When CsO<sub>4</sub>Rb<sub>2</sub>Re [#82] (under biaxial strain of +0.8% in the (001) plane) is calculated with MACE-MPA-0+D3(BJ) (machine-learned potential), the volume is 22 Å³ per atom. When Au3NbS3Te [R3m] is calculated with LDA, the volume is 25 Å³ per atom. When CsCl-type AlRh (under biaxial strain of -2% in the (110) plane) is calculated with PBEsol, the volume is 13 Å³ per atom. When Al<sub>2</sub>As<sub>3</sub>In<sub>4</sub>Sb<sub>3</sub> [#156] is calculated with r2SCAN+SOC, the volume is 30 Å³ per atom. When LaLuPt<sub>2</sub> [#38] is calculated with PBEsol, the volume is 22 Å³ per atom. We ran PBEsol on As<sub>2</sub>In<sub>4</sub>NSb [#160] and found that its volume is 26 Å³ per atom. We ran LDA on chalcopyrite GeP<sub>2</sub>Zn [#122] and found that its volume is 19 Å³ per atom. Measurements on it find a volume of 20.05 Å³/atom (diffraction). When CsF<sub>5</sub>K<sub>2</sub>Rb<sub>2</sub> [#12] (-3% axial strain in the [001] direction) is calculated with r2SCAN, the volume is 22 Å³ per atom. We ran MS-B86bl on Sc3Pt2 [P-3m1] and found that its volume is 21 Å³ per atom. When SbSeY<sub>2</sub> [#166] is calculated with PBEsol, the volume is 26 Å³ per atom. When AsGaHK [#156] is calculated with PBEsol, the volume is 21 Å³ per atom. When BeHg<sub>3</sub>Se<sub>2</sub>Te<sub>2</sub> [#25] is calculated with PBEsol, the volume is 28 Å³ per atom. We ran r2SCAN on hexagonal InFeO3 [P63/mmc] (at 9 GPa) (remark: not the ground state) and found that its volume is 11 Å³ per atom. In experiments on InFeO3 (P63/mmc) at ambient pressure, the volume is 11.67 Å³/atom (296 K, diffraction). When AlAsGaIn<sub>2</sub>P<sub>3</sub> [#8] (under biaxial strain of +1% in the (010) plane) is calculated with MACE-MPA-0+D3(BJ) (machine-learned potential), the volume is 24 Å³ per atom. We ran PET-OMat-S (machine-learned potential) on Au<sub>2</sub>InPd [#123] and found that its volume is 18 Å³ per atom. When CoGeN<sub>2</sub> [#194] is calculated with HSE06, the volume is 10 Å³ per atom.